First-principles data

formula  space group  system  theory  remark  result  observed
Y<sub>2</sub>MnFe<sub>3</sub>Ge<sub>4</sub>  #21  -  PBEsol+DMFT  -  largest lasting moment of a d shell in the paramagnet 2.353 μB; largest instantaneous moment of a d shell 2.833 μB  -
MoRu4Al3  I4/mmm  Cu substituting for Ru, 1 in 16  HSE  doubtful  substitution energy 1.08 eV  -
BaMgPdZn  #160  indium replacing magnesium (In<sub>Mg</sub>), site fraction 1/8  MS1  -  density of states within about 0.4 eV of the Fermi level 0.538 states/eV per atom  -
HfTi<sub>3</sub>Pd<sub>2</sub>  #99  -  r²SCAN+rVV10  -  density of states within about 0.2 eV of the Fermi level 0.626 states/eV per atom  -
Ge<sub>5</sub>Si<sub>2</sub>C  #35  neutral silicon monovacancy (V<sub>Si</sub>), 32 atoms per supercell  LDA  -  density of states within about 0.4 eV of the Fermi level 0.260 states/eV per atom  -
Ni4Au2Si7  -  (001) film, about 8 Å thick, with Pd for the outermost Ni  HSE  -  density of states within about 0.2 eV of the Fermi level 0.291 states/eV per atom  -
Rb<sub>4</sub>CdBr<sub>6</sub>  #167  cesium replacing rubidium (Cs<sub>Rb</sub>) (6-fold site), site fraction 1/16  r²SCAN  -  lattice constant a 13.10 Å; lattice constant c 16.54 Å; mean distance from the doped site to its 6 nearest neighbours 3.483 Å; change in volume per atom 0.910 %  -
GeSSe  -  arsenic replacing selenium (As<sub>Se</sub>) in a sheet, with 12.5% arsenic  LDA  doubtful  work function 4.41 eV  -
CuSnSbSe<sub>3</sub>  #11  neutral antisite antimony on the selenium sublattice (Sb<sub>Se</sub>) (next to 3 Cu), 24-atom supercell, referenced to the pure elements  LDA  -  defect formation energy 1.12 eV  -
MoSSe  #58  bromine replacing selenium (Br<sub>Se</sub>), site fraction 1/8  LC-ωPBE  doubtful  calculated widest gap near the Fermi level 4.267 eV  MoSSe (Janus 1H monolayer, P3m1): optical gap = 1.75 eV (monolayer, 77 K, photoluminescence)
La<sub>6</sub>AgIn<sub>5</sub>  -  film with its surfaces parallel to the (010) planes, ≈8-Å-thick layer, film plane {110} in the underlying cubic frame, outermost In exchanged for Sn  HSE  -  density of states within about 0.2 eV of the Fermi level 0.638 states/eV per atom  -
AlAs  #136  tin replacing arsenic (Sn<sub>As</sub>), site fraction 1/16  r²SCAN  -  lattice constant a 6.917 Å; lattice constant c 4.071 Å; mean distance from the doped site to its 4 nearest neighbours 2.621 Å; change in volume per atom 1.677 %  -
CdSe  Fm-3m  W substituting for Cd, 1 in 16  GGA-PBEsol  doubtful: a missing or small moment may come from starting with too little spin, or none  substitution energy 2.29 eV  -
VMo  #59  -  HSE  -  density of states within about 0.2 eV of the Fermi level 0.642 states/eV per atom  -
Cs<sub>4</sub>H<sub>3</sub>Br  #47  -  GGA-PBEsol  -  calculated band gap 2.40 eV  -
LaIrSbO  #129  neutral antisite iridium on the lanthanum sublattice (Ir<sub>La</sub>), 32 atoms per supercell  r²SCAN  -  mean outward shift of the defect site's first shell of neighbours 0.012 Å; largest shift of a host atom 0.066 Å  -
Yb<sub>4</sub>Rh<sub>7</sub>As<sub>6</sub>  #229  -  GGA-PBEsol  doubtful  density of states within about 0.4 eV of the Fermi level 3.339 states/eV per atom; spin polarisation near the Fermi level -22.95 %  -
Ba<sub>2</sub>Ag  #157  cadmium replacing silver (Cd<sub>Ag</sub>) (site 1 of 2), site fraction 1/9  mBEEF  doubtful: it includes the strain energy of another functional's geometry  substitution energy -0.16 eV  -
Au<sub>3</sub>Al<sub>2</sub>  #62  -  BLYP  doubtful: it includes the strain energy of another functional's geometry  energy of formation -0.35 eV/atom  -
ScTiPd2  P4/mmm  (110) surface, 8.9 Å film  HSE  -  calculated band gap 0.00 eV  -
TiRuRhAl  #216  (110) face, thickness t = 10.6 Å  HSE  -  calculated band gap 0.00 eV  -
YZrAs  P4/nmm  Bi substituting for As, 1 in 8  LDA  doubtful: it includes the strain energy of another functional's geometry  substitution energy 1.48 eV  -
Sn3GeS3Se5  Pm  Ga substituting for Sn (next to 2 S and 4 Se), 1 in 6  r²SCAN+rVV10  doubtful  calculated widest gap near the Fermi level 0.481 eV  -
Sc<sub>6</sub>SnSe<sub>5</sub>  #12  -  r²SCAN  -  density of states within about 0.4 eV of the Fermi level 0.543 states/eV per atom  -
monoclinic Mg2HgTeSSe  Pm, #6  -  GGA-PBEsol  -  energy of mixing from HgMg2S2Se and HgMg2Te2Se in the P3m1 structure 11.42 meV/atom  -
Y<sub>8</sub>ZnTe<sub>4</sub>Se<sub>3</sub>  #166  neutral antisite zinc on the yttrium sublattice (Zn<sub>Y</sub>) (next to 2 Se, 3 Te and 1 Zn), 32 atoms per supercell  HSE  -  density of states within about 0.4 eV of the Fermi level 0.330 states/eV per atom  -
PbClI  P4/nmm  (100) surface, 7.1 Å film  HSE  -  surface energy 0.08 J/m2  -
SrVSi<sub>2</sub>O<sub>7</sub>  #63  sulfur replacing oxygen (S<sub>O</sub>) (site 4 of 4), site fraction 1/28  r²SCAN  -  lattice constant a 5.374 Å; lattice constant b 14.93 Å; lattice constant c 7.073 Å; mean distance from the doped site to its nearest neighbour 2.069 Å; change in volume per atom 4.067 %  -
TaCoSi  #216  zirconium replacing tantalum (Zr<sub>Ta</sub>), site fraction 1/8  rVV10  -  substitution energy 0.20 eV  -
RuCo<sub>4</sub>Ni  #38  -  MACE-MPA-0 (machine-learned potential)  -  volume 11.5 Å³/atom  -
NiTaO<sub>4</sub>  #109  (110) face, thickness t = 7.0 Å  GGA-PBEsol  -  electron affinity 6.94 eV  -
HfVO<sub>4</sub>  #14  (010) face, thickness t = 7.7 Å  r²SCAN  -  net moment 0.17 μB/atom  -